Measurements on unstrained SrC2 (I4/mmm) find a highest zone-centre phonon of 1847 cm⁻¹ (powder, Raman).
Q: What does DFT (PBE) give for tetragonal SrC2 (I4/mmm) (+3% uniaxial strain along [110], other dimensions held) (remark: without LO-TO splitting)?
A: The highest zone-center phonon is 1858 cm⁻¹.

In the lab, Sn (Fd-3m) shows a Debye temperature of 210 K (gray). In the lab, Sn (I41/amd) shows a Poisson's ratio of 0.36, a Vickers hardness of 0.05 GPa, a longitudinal speed of sound of 3.3 km/s (isotropic) and a transverse speed of sound of 1.67 km/s (298 K).
Q: What does DFT (PBE) give for diamond-cubic Sn?
A: The Poisson's ratio (Hill average) is 0.248, the Vickers hardness (empirical estimate) is 3.101 GPa, the longitudinal speed of sound in a polycrystal is 3.406 km/s, the transverse speed of sound in a polycrystal is 1.970 km/s and the elastic Debye temperature is 194.9 K.

Q: What does rev-vdW-DF2 give for MgSnO2 (P4mm)?
A: The density is 4.048 g/cm³, the mean distance to the nearest neighbour is 2.056 Å, the lattice constant a is 3.868 Å, the lattice constant c is 4.798 Å and the mean distance from the Mg site to its 4 nearest neighbours is 2.000 Å.

Q: What does DFT (r2SCAN) give for RuB2 (Pmmn) (under biaxial strain of +2.4% in the (001) plane)?
A: The lowest optical phonon at the zone centre (negative if imaginary) is 127.9 cm⁻¹.

Q: What does r2SCAN+rVV10 give for AgCrTe2 (R3m) (+3% biaxial strain in the (0001) plane)?
A: The magnetic moment is 0.75 μB per atom.

Q: What does WC give for Na3AlCSe (Ima2)?
A: The hole mass (harmonic mean over directions) is 1.615 m_e.

Task: estimate the DFT (r2SCAN) result for NbCo2 (Fd-3m) (lattice parameters set to MoCo2 values).
Answer: density of states within about 0.2 eV of the Fermi level 0.742 states/eV per atom, spin polarisation near the Fermi level 13.13 % and largest spin moment on one atom 1.517 μB

Task: estimate the PW91 result for Rh3Te8 (R-3) (-1.5% uniaxial strain along [1-100]).
Answer: volume 25.2 Å³ per atom